NbSbO4 (Pna21): calculated and measured properties

### Density
| source | value | notes |
|---|---|---|
| r2SCAN+rVV10 | 5.77 g/cm³ | calculated |
| DFT (r2SCAN) | 5.66 g/cm³ | calculated |
| r2SCANh | 5.7 g/cm³ | calculated |
| hybrid DFT (HSE06) | 5.61 g/cm³ | calculated |
| DFT (PBEsol) | 5.74 g/cm³ | calculated |
| experiment | 5.728 g/cm³ | stibiocolumbite, calculated from X-ray cell |
| experiment | 5.68 g/cm³ | stibiocolumbite, calculated from unit cell, X-ray |

### Volume
| source | value | notes |
|---|---|---|
| DFT (PBEsol) | 13.44 Å³/atom | calculated |
| r2SCANh | 13.53 Å³/atom | calculated |
| PBE0 | 13.71 Å³/atom | calculated |
| B3LYP | 14.34 Å³/atom | calculated |
| HSEsol | 13.2 Å³/atom | calculated |
| r2SCAN+D4 | 13.44 Å³/atom | calculated |
| DFT (LDA) | 12.98 Å³/atom | calculated |
| BLYP | 14.92 Å³/atom | calculated |
| HSE06+D3 | 13.09 Å³/atom | calculated |
| r2SCAN+rVV10 | 13.36 Å³/atom | calculated |
| r2SCAN0 | 13.39 Å³/atom | calculated |
| DFT (r2SCAN) | 13.62 Å³/atom | calculated |
| DFT (PBE) | 14.26 Å³/atom | calculated |
| hybrid DFT (HSE06) | 13.73 Å³/atom | calculated |
| experiment | 13.47 Å³/atom | diffraction |

### Band gap
| source | value | notes |
|---|---|---|
| DFT (PBE) | 2.60 eV | calculated |
| r2SCAN+rVV10 | 2.91 eV | calculated |
| PBE0 | 4.46 eV | calculated |
| RPBE | 2.63 eV | calculated |
| DFT (r2SCAN) | 2.99 eV | calculated |
| BLYP | 2.61 eV | calculated |
| DFT (PBEsol) | 2.61 eV | calculated |
| B3LYP | 4.07 eV | calculated |
| PBE+D3 | 2.70 eV | calculated |
| an optimally tuned hybrid with spin-orbit coupling | 4.01 eV | calculated |
| GW (G₀W₀@r2SCAN) | 4.15 eV | calculated |
| DFT (LDA) | 2.57 eV | calculated |
| revPBE+D3 | 2.70 eV | calculated |
| hybrid DFT (HSE06) | 3.72 eV | calculated |
| experiment | 3.1 eV | powder |
| experiment | 3.12 eV | powder |

### Polarization
| source | value | notes |
|---|---|---|
| DFT (r2SCAN) | 36.9 μC/cm² | calculated |
| experiment | 15 μC/cm² | spontaneous polarisation, orthorhombic, 293 K |